DFT results

According to PBE+U, cadmium chromium sulfide thiospinel has an a of 10.388 angstrom. As measured, CdCr2S4 (Fd-3m) has a = 10.217 Å (diffraction).
According to GGA-PBE, hexagonal FeGe [P6/mmm] has an a of 4.958 angstrom and a cell length c of 4.070 angstrom. In experiments on FeGe (P6/mmm), a = 4.993, c = 4.053 Å (B35 (CoSn-type) kagome, single crystal, 270 K, synchrotron single-crystal XRD).
At the GGA-PBEsol level, KB6 (potassium hexaboride) [Pm-3m] shows an a of 4.199 angstrom. Experimentally, it has a = 4.233 Å (cubic).
According to MS2, AlB2-type niobium diboride has an a of 3.074 angstrom and a cell length c of 3.362 angstrom. In the lab, it shows a = 3.089, c = 3.3 Å (ε, AlB2 type).
According to HSE06+D3, ZnMn2O4 (zinc manganite) [I4_1/amd] has an a of 5.675 angstrom and a cell length c of 9.213 angstrom. In the lab, it shows a = 5.74, c = 9.15 Å (hetaerolite).
According to GGA-PBE, skutterudite CeFe4P12 has an a of 7.790 angstrom. Experiment gives CeFe4P12 (Im-3) a = 7.792 Å (filled skutterudite, X-ray diffraction).
According to r2SCAN+D3, elpasolite cesium sodium bismuth chloride has an a of 10.795 angstrom. Measurements on Cs2NaBiCl6 (Fm-3m) find a = 10.839 Å (cubic double perovskite, single crystal, 300 K, X-ray diffraction).
According to vdW-DF3-opt2, perovskite gadolinium manganite has an a of 5.648 angstrom, a b of 7.582 angstrom and a cell length c of 5.306 angstrom. Experimentally, it has a = 5.318, b = 5.866, c = 7.431 Å (orthorhombic distorted perovskite (Pbnm), single crystal, Pbnm setting, on the paper's own axes).
According to RPBE, CaGeO3 perovskite [Pnma] has an a of 5.423 angstrom, a b of 7.619 angstrom and a cell length c of 5.377 angstrom. As measured, CaGeO3 (Pnma) has a = 5.27, b = 7.447, c = 5.261 Å (single crystal, 295 K, single-crystal X-ray diffraction, on the paper's own axes).
At the r2SCAN+U level, cubic uranium dioxide shows an a of 5.486 angstrom. When it is measured, a = 5.468 Å (fluorite).
At the GGA-PBEsol level, BiPS4 [Ibca] shows an a of 10.864 angstrom, a b of 10.686 angstrom and a cell length c of 19.181 angstrom. In the lab, it shows a = 10.601, b = 11.112, c = 19.661 Å (diffraction, on the paper's own axes).
At the LAK level, PdIn [Pm-3m] shows an a of 3.344 angstrom. Experimentally, it has a = 3.25 Å (B2).
At the r2SCAN+D4 level, D023 hafnium trialuminide [I4/mmm] shows an a of 3.964 angstrom and a cell length c of 17.023 angstrom. Experiment gives it a = 3.988, c = 17.14 Å (powder X-ray diffraction).
At the revPBE level, Pd(IO3)2 [Pbca] (remark: it relaxed far from the starting structure) shows an a of 6.887 angstrom, a b of 7.140 angstrom and a cell length c of 15.182 angstrom. Experiment gives Pd(IO3)2 (Pbca) a = 5.839, b = 6.037, c = 15.071 Å (293 K, diffraction, on the paper's own axes).
According to r2SCAN+D3, LiOH (lithium hydroxide) [P4/nmm] has an a of 3.486 angstrom and a cell length c of 4.116 angstrom. When it is measured, a = 3.553, c = 4.348 Å.
According to r2SCANh, K3B6O10Cl (KBOC) [R3m] has an a of 10.052 angstrom and a cell length c of 8.852 angstrom. Experiment gives it a = 10.075, c = 8.864 Å (296 K, diffraction).
According to r2SCANh, Au2HfAl [Fm-3m] has an a of 6.565 angstrom. Experimentally, Au2HfAl (Fm-3m) has a = 6.55 Å (Cu2AlMn type, from two-phase alloy of this nominal composition, X-ray powder diffraction).
According to RPBE, K3Ta2AsS11 [Cc] (remark: it relaxed far from the starting structure) has an a of 14.864 angstrom, a b of 14.390 angstrom, a cell length c of 10.195 angstrom and a β angle of 99.12 deg.
At the LDA level, 3R-silver gallium oxide shows an a of 2.949 angstrom and a cell length c of 18.317 angstrom. Experiment gives it a = 2.991, c = 18.555 Å (3-layer polytype, powder XRD).
According to r²SCAN, Sn2P2S6 (tin thiohypodiphosphate) [Pc] has an a of 6.601 angstrom, a b of 7.577 angstrom, a cell length c of 11.885 angstrom and a β angle of 123.88 deg. Experimentally, it has a = 6.529, b = 7.485, c = 11.317 Å (on the paper's own axes).
At the rev-vdW-DF2 level, MnP-type iridium monosilicide shows an a of 5.558 angstrom, a b of 3.281 angstrom and a cell length c of 6.273 angstrom. Experiment gives it a = 5.546 Å (powder, on the paper's own axes).
At the BEEF-vdW level, monoclinic chromium(III) chloride shows an a of 6.109 angstrom, a b of 10.576 angstrom, a cell length c of 6.408 angstrom and a β angle of 108.08 deg. Experiment gives it a = 5.958, b = 10.333, c = 6.11 Å (powder X-ray diffraction with Si standard, on the paper's own axes).
According to HSEsol, SiS2-type beryllium bromide has an a of 5.927 angstrom, a b of 10.986 angstrom and a cell length c of 5.519 angstrom. Experiment gives it a = 5.569, b = 10.405, c = 5.543 Å (diffraction, on the paper's own axes).
At the r²SCAN level, tetragonal thallium monoselenide shows an a of 8.146 angstrom and a cell length c of 7.082 angstrom. Measurements on it find a = 8.036 Å (B37 type, X-ray diffraction).
According to r²SCAN, NaClO3 [P213] has an a of 6.539 angstrom. Experimentally, it has a = 6.58 Å (G0_1 (NaClO3 type), diffraction).
At the BEEF-vdW level, Ni4B3 [Pnma] shows an a of 12.032 angstrom, a b of 2.999 angstrom and a cell length c of 6.622 angstrom. Experimentally, it has a = 11.954, b = 2.982, c = 6.568 Å (diffraction, on the paper's own axes).
According to r²SCAN, Ga2Sn2S5 [Pna21] has an a of 12.558 angstrom, a b of 6.325 angstrom and a cell length c of 10.980 angstrom. As measured, it has a = 12.41, b = 6.22, c = 10.88 Å (diffraction, on the paper's own axes).
According to rev-vdW-DF2, Pb4V2O4(Se2O5)(SeO3)4 [Fdd2] has an a of 12.323 angstrom, a b of 24.871 angstrom and a cell length c of 13.022 angstrom. As measured, Pb4V2O4(Se2O5)(SeO3)4 (Fdd2) has a = 12.215, b = 25.029, c = 13.015 Å (296 K, diffraction, on the paper's own axes).
At the HSEsol level, α-Fe2O3 [R-3c] shows an a of 4.988 angstrom and a cell length c of 13.626 angstrom. Measurements on it find a = 5.038 Å (hematite, powder, natural sample, XRD Rietveld refinement).
According to MS2, Co3Al2Si3O12 [Ia-3d] has an a of 11.429 angstrom. In the lab, it shows a = 11.46 Å (diffraction).
According to rVV10, CsSbS2 [P2_1/c] has an a of 7.681 angstrom, a b of 9.742 angstrom, a cell length c of 7.183 angstrom and a β angle of 101.49 deg. When it is measured, a = 7.715, c = 7.059 Å (structure determination, on the paper's own axes).
At the r2SCAN+D4 level, natrotantite (Na2Ta4O11) shows an a of 6.203 angstrom and a cell length c of 36.621 angstrom. In experiments on it, a = 6.209, c = 36.619 Å (natrotantite).